Computed values

formula  system  functional  atomic volume [Å³/atom]  lab value
rock-salt LaSe  pressurized to 6 GPa  rev-vdW-DF2  26.5  LaSe (Fm-3m) at ambient pressure: volume 27.60 Å³/atom (diffraction)